First-principles data

| formula | space group | method | result | measured |
|---|---|---|---|---|
| Ge₂SSe | Pmc2₁, No. 26 | HSE06 | calculated least direct gap 0.63 eV | Ge2SSe (alloy, Pnma): smallest direct gap = 1.38 eV (polarised absorption and photoreflectance) |
| Fe₆Ge₆Ta | P6/mmm, No. 191 | PBE | volume 13.6 Å³ per atom | - |
| Ca₄Sb₃ | I4̄3d, No. 220 | HSE06 | calculated band gap 0.00 eV | - |
| HfTa₂V₆ | P3̄m1, No. 164 | PBE | bulk modulus 172 GPa | - |
| CuLi₃Mn₄O₁₂ | Imm2, No. 44 | r²SCAN | volume 9.1 Å³ per atom | - |
| CrLaLi₃N₃ | R3̄, No. 148 | r²SCAN | volume 11.4 Å³ per atom | - |
| As₂CaFe₄ | Cmmm, No. 65 | r²SCAN | energy of formation -0.32 eV per atom | - |
| BiBrO₂Zn | P4mm, No. 99 | r2SCAN+rVV10 | energy of formation -1.39 eV per atom | - |
| Eu₂O₄Ti | I4/mmm, No. 139 | r²SCAN | net moment 1.99 μB per atom | - |
| InMnPd₂ | I4/mmm, No. 139 | PBE | volume 16.5 Å³ per atom | - |
| CoF₆K₂Pd | P4/mmm, No. 123 | r2SCAN+U | volume 14.5 Å³ per atom | - |
| I₄S₉V₄ | P4/nmm, No. 129 | r2SCAN+rVV10 | calculated band gap 0.99 eV | - |
| Fe₂IrO₈Tc | P2, No. 3 | r²SCAN | volume 10.3 Å³ per atom | - |
| TlBiHf2O6 | R3 | r2SCANh | net moment 0.00 μB per atom | - |
| braggite (PdPt₃S₄) | - | r²SCAN | bulk modulus 155 GPa | - |
| W3MoB4 | Pmm2 | r²SCAN | calculated band gap 0.00 eV | - |
| Cl₂CrCsF | Cc, No. 9 | r2SCAN+U+rVV10 | net moment 0.00 μB per atom | - |
| CoGeH₂Sc | P6̄m2, No. 187 | PBEsol, harmonic | lowest optical phonon at Γ (negative if imaginary) by PBEsol -304 cm⁻¹; highest phonon at Γ without the LO shift by PBEsol 1999 cm⁻¹; lowest phonon among the waves that double the cell (negative if imaginary) by PBEsol -310 cm⁻¹; most imaginary phonon (negative, or 0 if there is none) by PBEsol -310 cm⁻¹; top of the phonon spectrum by PBEsol 1999 cm⁻¹ | - |
| K₂Ni₂O₆Te | Cmcm, No. 63 | r2SCAN+U | density 4.67 g/cm³; energy above competing phases -38 meV/atom | - |
| AgF₆Ni | P1̄, No. 2 | r2SCAN+U | calculated least direct gap 0.61 eV | - |
| Cl₆Ga₂Hf | P3̄1m, No. 162 | r2SCAN+rVV10 | volume 28.9 Å³ per atom | - |
| KLiS | P4/nmm, No. 129 | r2SCANh | volume 21.5 Å³ per atom | - |
| Na3Nb3O6(BO3)2 | Cc | r²SCAN | volume 11.8 Å³ per atom | - |
| AuRbS | Cmcm, No. 63 | HSE06 | calculated least direct gap 3.15 eV | - |